| Formula | Symmetry | Theory | Bulk modulus K [GPa] | experiment |
|---|---|---|---|---|
| Li2CdGeO4 | C2221 | MACE-MPA-0+D3(BJ) (machine-learned potential) | 79 | - |
| Ba2ZnTeO6 | Fm-3m | MACE-MPA-0 (machine-learned potential) | 99 | Ba2ZnTeO6 (12-layer polytype, R-3m): bulk modulus 108 GPa (powder, synchrotron X-ray diffraction in a diamond anvil cell with neon) |
| GaIn2H9 | P-3m1 | PET-MAD-S 1.6 (machine-learned potential) | 53 | - |
| Na2Pt4Se3S3 | Cm | MACE-MPA-0 (machine-learned potential) | 33 | - |
| Cd4TeSe3 | P-43m | bond-order (force field) | 42 | - |
| ZnCd3Se4 | I-42m | r²SCAN+D4 | 28 | - |
| Ca6N2SbAs | Fm-3m | WC | 65 | - |
| SrBiSbO6 | P312 | MACE-MPA-0 (machine-learned potential) | 77 | - |